First-principles data

LaMg2Ni (Cmcm); r2SCAN; volume: 22.3 Å3/atom; vs observed: volume 22.75 Å³/atom (diffraction)
Li2SeCl6 (C2); r2SCAN+rVV10; volume: 21.9 Å3/atom
ytterbium thioaluminate (YbAl2S4) (Cccm); r2SCAN; volume: 21.6 Å3/atom
PoSe2 (Pnnm); r2SCAN+rVV10; volume: 29.9 Å3/atom
filled skutterudite YbOs4Sb12; r2SCAN; volume: 24.1 Å3/atom
LiBr3·H2O (Cm); r2SCAN+rVV10; volume: 22.0 Å3/atom
Li2PdGe2 (lithium palladium germanide) (I41/amd); r2SCAN; volume: 15.8 Å3/atom
WNiB2 (tungsten nickel boride) (Pnma); r2SCAN; volume: 9.1 Å3/atom
Cu2SbSe4 (I-42m); PBEsol; volume: 23.1 Å3/atom
Cs8Ta7SbF48 (R-3); r2SCAN; volume: 19.2 Å3/atom
TlGeBr3 (R-3); PBE; volume: 40.7 Å3/atom
Mg3Ag12Cd3Al2 (R-3m); r2SCAN; volume: 17.6 Å3/atom
EuCl9 (R-3); r2SCAN+rVV10; volume: 28.4 Å3/atom
RhCuH2 (rhodium copper hydride) (P4/mmm); r2SCAN; volume: 7.6 Å3/atom
AcGaO3 (actinium gallium oxide) (Cmcm); HSE06; volume: 16.0 Å3/atom
antimonyl iodide (SbOI) (P21); r2SCAN; volume: 30.9 Å3/atom